Simulation summary

1. TiNiSi-type GePtTi: GGA-PBEsol V/N 15.3 Å³ per atom
2. ZrSiS (P4/nmm), -1% biaxial strain in the (110) plane: GGA-PBEsol strain energy 3.702 meV per atom, average in-plane stress (tensile positive) -3.552 GPa
3. MgMn6Se5Te2 (R3m): r²SCAN net magnetization 2.14 μB per atom
4. Al₂S₂Se₃ (Cm), +2% uniaxial strain along [010]: r²SCAN+D3(BJ) average electron effective mass 0.65 m₀
5. Cs2Rb2AgAuP2 (C2): GGA-PBEsol theoretical Eg^dir 0.946 eV
6. CaO₆Y₂Zr (R3): MACE-MPA-0+D3(BJ) (machine-learned potential) V/N 14.2 Å³ per atom
7. BaCa₅O₆ (C2/m), -1.5% biaxial strain in the (001) plane: HSE a 5.972 Å, b lattice parameter 10.35 Å, lattice constant c 6.080 Å, density ρ 4.055 g cm⁻³, avg. NN distance rNN 2.352 Å, shortest Ca–neighbor distance in the first coordination shell 2.308 Å
8. SiO₂ (silica) (C2/m): SOGGA V/N 8.2 Å³ per atom [expt.: SiO2 (P3221): volume 12.55 Å³/atom (diffraction)]
9. Mg2AlSi2 (Immm), +0.8% uniaxial strain along [010]: HSE theoretical E_gap 0.00 eV
10. Hf₂PdZn (Fm3̄m): DFT-LDA (remark: doubtful: it includes the strain energy of another functional's geometry) formation enthalpy -0.38 eV per atom
11. NiPd₇ (Fm3̄m), spins ferromagnetic: GGA-PBEsol a 7.673 Å, density ρ 11.82 g cm⁻³, avg. NN distance rNN 2.713 Å
12. GaSb₂Se (R3m), +3.6% shear strain between [0001] and [11-20]: HSE06+D3(BJ) theoretical E_gap 0.00 eV
13. ordered IrAsTe₀.₂₅S₀.₇₅ (R3): HSE formation enthalpy -0.70 eV per atom
14. AlO₃Si (P3̄1m), +2% uniaxial strain along [1-100]: SCAN theoretical Eg^dir 6.130 eV
15. IrNi₃Ti₄ (R3̄m), +0.8% biaxial strain in the (0001) plane: GGA-PBEsol V/N 13.6 Å³ per atom
16. CuMnRbTe₂ (I4̄m2): HSE V/N 30.0 Å³ per atom
17. Cr₃Fe (Cmcm): GGA-PBEsol V/N 10.9 Å³ per atom
18. Al₂Ba₂O₉SnSr (P3̄m1), +2.25% biaxial strain in the (0001) plane, other dimensions held: PET-OMat-S (machine-learned potential) strain energy 12.90 meV per atom, average in-plane stress (tensile positive) 6.772 GPa
19. Pb8S5SeTe2 (P2/m), +3% uniaxial strain along [001]: PET-MAD-S 1.6 (machine-learned potential) strain energy 3.319 meV per atom, uniaxial stress (tension positive) 1.241 GPa
20. PdPtSn₄ (P4/mmm): r²SCAN a 4.583 Å, lattice constant c 6.507 Å, density ρ 9.434 g cm⁻³, avg. NN distance rNN 2.810 Å
21. AsGa₇Sb₆ (I4̄m2): PET-OMAD-S (machine-learned potential) formation enthalpy -0.14 eV per atom
22. AuGaSSe (P3m1): HSE06+D3(BJ) theoretical E_gap 0.00 eV
23. Y6As2SbBi3 (C2/m): PET-MAD-S 1.6 (machine-learned potential) V/N 28.8 Å³ per atom
24. AlBa₃Sn₂Zn (Imm2): r²SCAN Debye temperature ΘD from the average sound velocity 195.6 K